First-principles data

| Formula | Space group | System | Functional | Remark | Calculated band gap [eV] | observed |
|---|---|---|---|---|---|---|
| Ge1 K1 Te3 | No. 2 | (001)-oriented surface, film 6.5 angstroms in thickness | HSEsol+SOC | - | 0.58 | - |
| Au1 Br2 Cl1 Rb4 | No. 10 | - | PBEsol | - | 3.42 | - |
| L12 Pt3In | No. 221 | (111)-oriented surface, film 6.9 angstroms in thickness | HSE06 | - | 0.00 | bulk Pt3In (Cu3Au type, Pm-3m): band gap = 0 eV (a metal, no gap) |
| Ga1 Sb2 Zr6 | No. 189 | - | HISS | - | 0.00 | - |
| As1 Bi1 In2 | No. 122 | (110)-oriented surface, film 6.9 angstroms in thickness | sX-LDA | - | 0.34 | - |
| Al1 Sb1 | No. 136 | - | HISS+SOC | - | 1.32 | Al1 Sb1 (phase not stated): band gap = 1.6 eV (indirect, approximate absorption edge, optical absorption) |
| Mo1 N1 | No. 63 | - | HSE06 | - | 0.00 | Mo1 N1 (hexagonal, ordered, P63mc): band gap = 0 eV (a metal, no gap) |
| Zr3Pt3ZnAl2 | Amm2 | (010) surface, 12.2 Å film | HSE06 | - | 0.00 | - |
| As2 Cs4 Zn1 | No. 166 | - | HISS+SOC | - | 1.42 | - |
| Si2 Ta2 V1 | No. 127 | - | vdW-DF-C09 | - | 0.00 | - |
| NiAgCu2In2 | P3m1 | - | HSE06 | - | 0.00 | - |
| Mg1 Ru2 Sn2 | No. 127 | - | r2SCAN+SOC | - | 0.00 | - |
| ZrTiSe2Te2 | P2/m | sheet, 2 layers | HSE06+D3(BJ) | - | 0.00 | - |
| Al1 P1 | No. 136 | (001)-oriented surface, film 11.7 angstroms in thickness | rSCAN | - | 2.15 | bulk Al1 P1 (F-43m): band gap = 2.5 eV (4 K, excitonic edge of the indirect gap) |
| Ge1 O4 Zr1 | No. 88 | - | HSE06 | - | 5.83 | - |
| RbKS | Pnma | (010) surface, 9.9 Å film | HSE06 | - | 2.48 | - |
| Co1 Fe1 Mn2 | No. 160 | (11-20)-oriented surface, film 4.9 angstroms in thickness | HSEsol | - | 0.00 | - |
| H1 La2 Li1 O3 | No. 71 | (010)-oriented surface, film 5.6 angstroms in thickness | HSE06 | - | 2.64 | - |
| LiScZrCoCu2Al3 | Pm | - | HISS+SOC | - | 0.00 | - |
| ordered In0.25Ga0.75 | No. 139 | (100)-oriented surface, film 6.1 angstroms in thickness | HSE06 | - | 0.00 | - |
| F2 O4 Pb2 S1 | No. 15 | (001)-oriented surface, film 16.4 angstroms in thickness | MS0 | - | 4.12 | - |
| Cl6 Na1 Rb2 Rh1 | No. 164 | - | HSE06 | - | 3.61 | - |
| BaMgGe | Cmcm | - | HSE06 | - | 0.25 | - |
| ordered Ga0.5Al0.5Sb | No. 31 | - | evGW0@r2SCAN | - | 1.19 | - |
| Ag1 Cu1 Ge1 Se3 | No. 9 | (010)-oriented surface, film 12.1 angstroms in thickness | HISS | - | 1.25 | - |
| WCo3 | Pmmn | (100) surface, 4.0 Å film | HSE06 | - | 0.00 | - |
| Eu1 H2 | No. 62 | - | PBEsol | - | 0.16 | band gap = 1.85 eV (optical absorption) |
| Ga1 Nb1 O6 Sr2 | No. 87 | (100)-oriented surface, film 11.1 angstroms in thickness | N12 | - | 2.78 | bulk Ga1 Nb1 O6 Sr2 (I4/m): band gap = 3.8 eV (powder, diffuse reflectance) |
| Ga2 Ge1 Rh2 | No. 164 | - | PBEsol | - | 0.00 | - |
| Ba2Cd | I4/mmm | (110) surface, 14.8 Å film | HSE06 | - | 0.00 | - |
| AuIn2Sn2Sb | R-3m | (11-20) surface, 5.4 Å film | HSE06 | - | 0.00 | - |
| Cl1 Cu1 I1 | No. 2 | (100)-oriented surface, film 12.0 angstroms in thickness | HSEsol | doubtful: the run may have ended in a false, metastable or unconverged electronic or spin state | 0.00 | - |